We ran HISS on Au3 Fe1 [I4/mmm] and found that its min. optical phonon freq. at Γ (imag. as negative) is 69.55 cm⁻¹. In the lab, unstrained AgAlO2 (3-layer polytype, R-3m) shows a highest zone-centre phonon of 711 cm⁻¹ (powder, Raman). We ran PBEsol+D3(BJ) on 2H delafossite AgAlO2 (+3% [0001] uniaxial strain) (remark: without LO-TO splitting) and found that its highest optical phonon frequency at Γ is 776 cm⁻¹. We ran r2SCAN on F4 Na2 O1 S1 Te1 [Cm] and found that its CBM effective mass is 0.92 m0. When W7Ge [Pm-3] (on the lattice of V7Ge) is calculated with LDA, the DOS near EF (about ±0.2 eV) is 0.545 states/eV per atom.